Within hybrid DFT (HSE06), Lu$_2$C in R-3m, rhombohedral is found to have a θ$_D$ from the mean sound velocity of 274.9 K. Within DFT (PBEsol), AsI$_{6}$InLi$_{2}$ in #148 is found to have a θ$_D$ from the mean sound velocity of 136.1 K. Within DFT (r2SCAN), NaAgI$_6$ in P-1, triclinic is found to have a θ$_D$ from the mean sound velocity of 88.28 K. RbTl$_3$I$_4$ in Cmmm, orthorhombic was studied in AM05, where its θ$_D$ from the mean sound velocity equals 96.35 K. Within DFT (PBEsol), La$_2$Ni$_3$MnGe$_4$ in P-4m2, tetragonal is found to have a θ$_D$ from the mean sound velocity of 337.4 K. Within hybrid DFT (HSE06), HfIrSi in Pnma, orthorhombic is found to have a θ$_D$ from the mean sound velocity of 394.5 K. As measured, it has a Debye temperature of 325 K (polycrystal, calorimetric, T³ term of the normal-state heat capacity below 5 K). TaV$_2$Cr$_4$Mo in Pmmm, orthorhombic was studied in DFT (r2SCAN), where its θ$_D$ from the mean sound velocity equals 411.3 K. Within hybrid DFT (HSE06), SiGe in P63mc is found to have a θ$_D$ from the mean sound velocity of 480.2 K. Within DFT (r2SCAN), Ti$_3$VC$_3$ in Cmcm, orthorhombic is found to have a θ$_D$ from the mean sound velocity of 775.2 K. Al$_5$B$_2$P$_5$As$_2$ in Imm2, orthorhombic was studied in MACE-MPA-0 (machine-learned potential), where its θ$_D$ from the mean sound velocity equals 463.4 K. Zr$_2$NbMn$_2$ in Immm, orthorhombic was studied in DFT (r2SCAN), where its θ$_D$ from the mean sound velocity equals 347.4 K. Within DFT (PBEsol), Sc$_5$SeS$_4$ in Immm, orthorhombic is found to have a θ$_D$ from the mean sound velocity of 470.4 K. Within DFT (r2SCAN), LaRuSi$_2$ in Cmcm, orthorhombic is found to have a θ$_D$ from the mean sound velocity of 415.1 K. Within DFT (r2SCAN), Sc$_5$Sn$_4$ in C2/m, monoclinic is found to have a θ$_D$ from the mean sound velocity of 314.0 K. Within DFT (PBEsol), Ag$_2$Sn in Cmcm, orthorhombic (on the lattice of Ag2Al) is found to have a θ$_D$ from the mean sound velocity of 267.4 K. Within DFT (r2SCAN), SrHOI in C2/m, monoclinic (on the lattice of SrHOBr) is found to have a θ$_D$ from the mean sound velocity of 182.8 K. CaZn$_2$O$_3$ in Immm, orthorhombic (on the lattice of SrZn2O3) was studied in DFT (r2SCAN), where its θ$_D$ from the mean sound velocity equals 411.8 K. NbRh$_2$ in I4/mmm, tetragonal was studied in DFT (PBEsol), where its θ$_D$ from the mean sound velocity equals 390.9 K. Within DFT (PBEsol), Gd$_2$Au$_2$In in P4/mbm, tetragonal is found to have a θ$_D$ from the mean sound velocity of 197.4 K. Ag$_2$AuSn$_4$ in C2/m, monoclinic was studied in DFT (r2SCAN), where its θ$_D$ from the mean sound velocity equals 157.4 K. Pt$_4$In$_3$Sn in Fmmm, orthorhombic (on the lattice of Pt4In3Ga) was studied in DFT (r2SCAN), where its θ$_D$ from the mean sound velocity equals 168.7 K. Ag3AuO6 in P1 was studied in DFT (PBEsol), where its θ$_D$ from the mean sound velocity equals 305.8 K. Tl$_2$MnSiTe$_4$ in I-42m, tetragonal was studied in DFT (r2SCAN), where its θ$_D$ from the mean sound velocity equals 140.5 K. Within DFT (PBEsol), Cs$_2$LuScS$_4$ in R-3m, rhombohedral is found to have a θ$_D$ from the mean sound velocity of 277.3 K.